First-principles data

According to PBE+D3(BJ), orthorhombic SiC3 (space group Pmm2, No. 25) (at 8 GPa) has a dilatation ΔV/V of -13.25 %.
At the PBEsol level, rhombohedral Ni2Pd2Pt3 (space group R3m, No. 160) shows a total magnetic moment per atom of 0.39 μB per atom.
At the PBE level, hexagonal AlTi4N3 (space group P63/mmc, No. 194) shows an average volume per atom of 11.4 Å³/atom. Experiment gives it a volume of 11.33 Å³/atom (diffraction).
According to r2SCAN+rVV10, monoclinic BiBr3 (bismuth(III) bromide) (space group P21/c, No. 14) has a calculated bandgap energy of 3.03 eV.
According to AM05, YRu2 (space group P63/mmc) has an electronic density of states near the Fermi level (within about 0.4 eV) of 1.121 states/eV per atom.
According to PBEsol, BaPdO2 (space group P4/mmm) has an enthalpy of formation of -1.62 eV/atom.
According to PBE, tetragonal Zr2HfSiO8 (space group P-4m2, No. 115) (remark: without LO-TO splitting) has a maximum zone-center phonon frequency (no LO-TO splitting) of 711 cm⁻¹.
At the PBEsol level, trigonal SnZnSSe (space group P3m1, No. 156) (remark: doubtful) shows an ε(0) of 13.2.